Calculated properties

* CaO2 in C2/c, +1% uniaxial strain along [010]: WC atomic volume 12.2 Å3/atom
* Ba4SrTe5 in I4/mmm: DFT (PBEsol) elastic stiffness constant C13 9.24 GPa, elastic stiffness constant C33 79.64 GPa, elastic stiffness constant C44 11.53 GPa, ν_VRH 0.263, aggregate compressional wave velocity V_P 3.317 km/s, polycrystalline transverse sound velocity 1.881 km/s
* Ba₂FeLaO₆ in Fm3̄m, on the lattice of Ba2ScFeO6: DFT (PBEsol) (remark: without LO-TO splitting) highest-frequency Γ mode without LO–TO splitting 878 cm-1
* Ti3VW2Rh3Ga3 in Imm2: DFT (PBEsol) (remark: not the ground state) formation energy from the elements -0.30 eV atom⁻¹
* CaF₆Si in Fm3̄m: SevenNet-0 (machine-learned potential) formation energy from the elements -3.46 eV atom⁻¹; vs measured: CaF6Si (tetragonal): formation enthalpy = -2824 kJ/mol (298.15 K)
* Pd5Ni in P4/mmm: r2SCAN meta-GGA atomic volume 14.3 Å3/atom
* Cu2GeS3 in Imm2: WC electronic DOS in a window of about ±0.2 eV centered on the Fermi energy 0.104 states/eV per atom
* Mo₃Ta in P4/mmm: PET-OMAD-S (machine-learned potential) (remark: without LO-TO splitting) highest-frequency Γ mode without LO–TO splitting 246 cm-1
* L12 GeMn₃, +1% biaxial strain in the (001) plane: DFT (PBEsol) magnetic moment 1.25 μ_B/atom; vs measured: unstrained GeMn3 (D0_22, I4/mmm): saturation moment per atom = 0.23 μB (298 K, composition Mn3.4Ge)
* Zn6S5Se in P3m1: r2SCAN meta-GGA (remark: without LO-TO splitting) highest-frequency Γ mode without LO–TO splitting 339 cm-1
* LuSbO4 in I41/a, on the lattice of LaSbO4: MACE-MPA-0 (machine-learned potential) (remark: without LO-TO splitting) highest-frequency Γ mode without LO–TO splitting 608 cm-1
* CdGaInSe₂Te₂ in C2: r2SCAN meta-GGA minimum first-shell distance around In 2.625 Å, longest In bond length in the first coordination shell 2.800 Å
* InIr₃V₂ in P4/mmm: DFT-LDA electronic DOS in a window of about ±0.4 eV centered on the Fermi energy 0.893 states/eV per atom
* AgMo₆Ni in Pm3̄: r2SCAN meta-GGA calculated E_gap 0.00 eV
* AlP in P4₂/mnm, -1.5% biaxial strain in the (100) plane: HSE06 hybrid DFT calculated lowest direct bandgap 2.757 eV; vs measured: unstrained AlP (F-43m): smallest direct gap = 3.62 eV (experimental value from Madelung's handbook)
* Al₄C₄Si in P6₃mc, +3% uniaxial strain along [1-100], other dimensions held: AM05 calculated lowest direct bandgap 1.579 eV; vs measured: unstrained Al4C4Si (hexagonal wurtzite-type Al4C4Si, P63mc): smallest direct gap = 3.2 eV (phase modulated spectroscopic ellipsometry)
* Co₂Ge₂Ni in R3m, +0.8% uniaxial strain along [11-20]: SevenNet-l3i5 (machine-learned potential) atomic volume 12.1 Å3/atom
* CaHfN₂ in R3̄m: HSE06 hybrid DFT calculated E_gap 1.49 eV
* ordered K₀.₄Li₀.₆I in C2/m, +3.6% shear strain between [001] and [010]: r2SCAN+D3(BJ) total energy per atom referenced to zero strain 1.156 meV/atom, stress in shear 0.306 GPa
* Ir₃Mo in P6₃/mmc, +2.4% biaxial strain in the (11-20) plane, other dimensions held: DFT (PBEsol) lowest Γ-point phonon frequency excluding acoustic modes (imaginary reported as negative) 94.79 cm-1
* brownmillerite In₂O₅Sr₂ in Ima2, +0.8% uniaxial strain along [100]: r2SCAN meta-GGA lowest Γ-point phonon frequency excluding acoustic modes (imaginary reported as negative) 67.65 cm-1, orientationally averaged electronic relative permittivity ε_r,∞ 3.861, directionally averaged long-wavelength refractive index 1.965
* Zn2In in Pmmn: DFT (PBEsol) atomic volume 18.6 Å3/atom
* AsCu₃Se₂Te₂ in C2, +2% uniaxial strain along [001]: DFT (PBEsol) atomic volume 23.4 Å3/atom
* α-O₅V₂ in Pmmn: r2SCAN meta-GGA (remark: without LO-TO splitting) highest-frequency Γ mode without LO–TO splitting 1055 cm-1; vs measured: highest zone-centre phonon = 992 cm⁻¹ (Raman spectroscopy)